Calculated properties

Calculations on CuIn₄ in Ccce with MACE-MPA-0 (machine-learned potential) yield a volume of 23.9 Å³/atom.

With PBEsol, we obtain for CO₂ in P3₂21 (at 2.5 GPa) a change in volume of -1.264 %.

With PBEsol, we obtain for AlGa₃P₄ in P-43m (-2.4% biaxial strain in the (001) plane) (remark: doubtful) a static dielectric constant of 11.9.

Calculations on Ta3Nb2VN6 in Pm with rVV10 (remark: doubtful: it includes the strain energy of another functional's geometry) yield a formation energy of -1.16 eV/atom.

Calculations on Gd₂Co₉C₆ in P6/mmm with PBE+U yield a largest spin moment on one atom of 6.890 μB.

With PBE, we obtain for Li2NiMn3O8 in R-3m (-0.5% biaxial strain in the (0001) plane) (remark: not the ground state) a largest spin moment on one atom of 2.443 μB, an energy relative to the unstrained cell of 0.443 meV/atom and a mean in-plane stress, positive in tension of -1.456 GPa. Measurements on LiNi0.5Mn1.5O4 (P4332) find an ordered moment of 2.8 μB (for Mn, at 5 K, by neutron diffraction, on a powder).

Calculations on In₃PAs₂ in C222₁ with r²SCAN yield a density of 5.279 g/cm³, a mean distance to the nearest neighbour of 2.591 Å, a lattice constant a of 6.042 Å, a lattice constant b of 18.11 Å and a lattice constant c of 6.041 Å.

With vdW-DF2, we obtain for Zr₂NbN₃ in I4/mmm (+1% uniaxial strain along [001]) a density of states within about 0.2 eV of the Fermi level of 0.410 states/eV per atom.